According to LDA, Ga substituting for Ge in Ca3Ru4Ge4 (space group I-43m) (1 in 12) (remark: doubtful: it includes the strain energy of another functional's geometry) has an energy of substitution of 0.56 eV. At the GGA-PBEsol level, Sr4CaCdN2Bi2 (space group P4/mmm) shows a bulk modulus K of 53 GPa. According to HSE, CrIrGa2(110) (space group Fm-3m) (8.5 Å thick film) has a calculated VBM–CBM gap of 0.00 eV. According to GGA-PBEsol, an aluminum substitutional on lead (site 2 of 2) in Pb4CdTe5 (space group C2/m) (1 out of 12) has an energy of substitution of 0.55 eV. According to PET-OMat-S (machine-learned potential), Y2CSe (space group R-3m) has a bulk modulus K of 93 GPa. According to LDA, a tantalum substitutional on niobium in TiNbCN (space group I4_1md) (1 out of 8) (remark: doubtful: it includes the strain energy of another functional's geometry) has an energy of substitution of -0.30 eV. At the GGA-PBEsol level, Fe4IrAl5(110) (space group P4/mmm) (6.1 Å thick film) shows an average nearest-neighbor distance ⟨dNN⟩ of 2.462 angstrom, a slab thickness d between the centres of the outermost atoms of 4.399 angstrom and a minimum atomic pair distance r_min of 2.415 angstrom. According to r²SCAN, DyY2PdIn5 (space group Amm2) has a volume per atom of 24.2 Å^3/atom. At the GGA-PBEsol level, a neutral vacancy on the hafnium sublattice (next to 7 Hf, 4 Ni and 4 Ta) in Hf3TaNi2 (space group Fmm2) (36-atom supercell) shows a density of electronic states g(E) within roughly 0.4 eV on either side of the Fermi level of 0.954 states/eV per atom. At the vdW-DF2 level, neutral aluminum on the titanium site in ScTi2Al4 (space group I4/mmm) (vs. pure elements, 28 atoms/cell) (remark: doubtful: it includes the strain energy of another functional's geometry) shows a formation energy of 0.41 eV. At the HSE level, the (10-10) surface of Ti5Si (space group R32) (5.7 Å film) shows a WF of 3.27 eV. According to HISS, UScS3 (space group Cmcm) has a largest single-site spin moment (m_max) of 2.429 Bohr magnetons. At the MS-PBEl level, tantalum tetratelluride (space group C2/c) shows a calculated HOMO-LUMO gap of 0.000 eV. According to HSE, a neutral vacancy on the gallium sublattice (site 1 of 3) in In2Ga3Al2Sb7 (space group Imm2) (28-atom supercell) has a calculated HOMO-LUMO gap of 0.000 eV. According to r²SCAN, Fe substituting for Zr in ZrV2O7 (space group Pa-3) (1 in 4) has an energy of substitution of 8.44 eV. At the LDA level, ordered Cd0.4Zn0.6S0.4Se0.6(100) (space group Imm2) (8.0 Å thick film) shows an ionization potential (IP) of 5.79 eV. At the r²SCAN level, Hf5TaRu6(001) (space group Immm) (13.6 Å thick film) (remark: doubtful) shows a density of electronic states g(E) within roughly 0.2 eV on either side of the Fermi level of 0.494 states/eV per atom. At the r²SCAN level, a (10-10) film of Sr2LaAg6 (~14 Å slab cut parallel to {11-20} of the hexagonal parent structure, with Au occupying the outermost Ag sites) shows a WF of 3.31 eV. At the r²SCAN-L level, a neutral vacancy on the aluminum sublattice (14-fold site) in Ru2CoAgAl4 (space group R-3m) (vs. pure elements, 32 atoms/cell) (remark: doubtful: it includes the strain energy of another functional's geometry) shows a formation energy of 2.39 eV. At the r²SCAN level, VPtGa(110) (space group I4mm) (3.9 Å thick film) shows a specific surface energy of 1.78 J/m2. According to LDA, the (110) surface of Sc5As4S (space group I4/m) (12.0 Å film) has a WF of 4.22 eV. According to GGA-PBEsol, Ta3Si5C8 (space group P3m1) has a ΔEf of 0.03 eV atom⁻¹. According to optPBE-vdW, In substituting for Zn in MnZnTi2O6 (space group R3) (1 in 4) has a total magnetic moment per cell of 19 Bohr magnetons and a largest single-site spin moment (m_max) of 4.304 Bohr magnetons. According to MACE-MPA-0 (machine-learned potential), FeCo3Ni8 (space group P-31m) has a volume per atom of 11.1 Å^3/atom. At the HSE level, ordered GeS0.5Se0.25Te0.25(010) (space group P2_1/m) (5.9 Å thick film) shows a calculated min. direct gap of 0.964 eV. According to GLLB-SC, Ba3Sr3S2Te2Se2 (space group P2/m) has an effective mass of electrons of 0.41 m_e. At the PBEsol+DMFT level, Mg2Rh4AlSi (space group P4/mmm) shows a calculated VBM–CBM gap of 0.00 eV. According to HSE, the (100) surface of BaMg2AuSi (space group I4mm) (6.8 Å film) has a calculated VBM–CBM gap of 0.00 eV. At the LDA level, CsNa2F3(010) (space group Immm) (9.1 Å thick film) (remark: doubtful: it includes the strain energy of another functional's geometry) shows a specific surface energy of 0.45 J/m2. At the r²SCAN level, a gold substitutional on iridium (site 1 of 2) in Ti6Ir7Al16 (space group Fm-3m) (1 out of 7) shows an a-axis length of 12.13 angstrom, an avg. dopant–NN distance (8 neighbors) of 2.595 angstrom and a per-atom volume change ΔV/V0 of 1.188 %. According to r²SCAN, a neutral vacancy on the oxygen sublattice (next to 1 Cu and 3 In) in CuIn4AlO8 (space group F-43m) (28-atom supercell) has a density of electronic states g(E) within roughly 0.4 eV on either side of the Fermi level of 0.270 states/eV per atom, a total magnetic moment per cell of 0.000 Bohr magnetons and a largest single-site spin moment (m_max) of 0.000 Bohr magnetons. In the lab, CaMn2Bi2 (P-3m1) shows an ordered moment of 3.85 μB (trigonal CaAl2Si2-type, for Mn, neutron diffraction). According to GGA-PBEsol, CaMn2Bi2 (space group P-3m1) has a largest single-site spin moment (m_max) of 3.921 Bohr magnetons.